Within r2SCAN+D3(BJ), hexagonal HgO is found to have a volume per atom of 16.3 Å³/atom. In the lab, HgO (Imm2) shows a volume of 16.13 Å³/atom (diffraction).

Within DFT-HSE06, InGa2PSb2 (I-4m2) is found to have a volume per atom of 27.7 Å³/atom.